First-principles data

formula  space group  system  method  remark  result  lab value
AgSbSe2  P4/mmm  uniaxial strain ∥ [110]: +1.5%  GGA-PBEsol  -  volume 22.8 Å³/atom  -
delafossite CuAlO2  R-3m  biaxially strained by -1.6% in the (0001) plane  WC  -  calculated smallest direct gap 2.603 eV  -
SnS2  -  2D form  PET-MAD-S 1.6 (machine-learned potential)  -  mean in-plane Young's modulus of the sheet 67.93 N/m  -
Sr2BiNbO6  Amm2  -  HSE06@PBE  -  calculated smallest direct gap 4.800 eV  -
MnZn5O6  P3m1  uniaxial strain ∥ [11-20]: +3%  GGA-PBE  -  density of states within about 0.4 eV of the Fermi level 0.057 states/eV per atom; spin polarisation near the Fermi level 65.43 %; largest spin moment on one atom 4.321 μB; energy relative to the unstrained cell 3.534 meV/atom; uniaxial stress, positive in tension 3.081 GPa  -
GeSc2Te4  -  2D form  GGA-PBE  -  ionization energy 5.26 eV  -
SnSi9  R3m  -  GGA-PBE  -  energy of formation 0.08 eV/atom  -
CaHfO3  Pm-3m  in the unit cell of CaTiO3  WC  -  calculated band gap 3.63 eV  -
LuYAl2O6  P4/mmm  pressure: 3 GPa  HSE06@PBE  -  calculated band gap 4.80 eV  -
Cd6SSe2Te3  Cm  -  revPBE+D3  -  mean electron mass 0.06 m_e  -
SnGe3Si2N8  Pm  +0.8% uniaxial strain along [100]  mBJ  doubtful  hole mass (harmonic mean over directions) 2.056 m_e  -
NiFe  Pm-3m  -  optB88-vdW  doubtful: it includes the strain energy of another functional's geometry  energy relative to the P4mm structure 124.2 meV/atom  -
WMoS2Se2  P3m1  -2% uniaxial strain along [11-20]  PBE+D3(BJ)  -  mean electron mass 0.66 m_e  -
ilmenite-type MnSnO3  -  biaxially strained by +3% in the (0001) plane  LDA+U  -  net moment 0.00 μB/atom  -
IrPt  C2/m  pressure: 6 GPa  CHGNet 0.3.0 (machine-learned potential)  -  volume 14.8 Å³/atom  -
MgS  P63mc  -  GGA-PBE  -  volume 23.1 Å³/atom  MgS (Fm-3m): volume 17.61 Å³/atom (diffraction)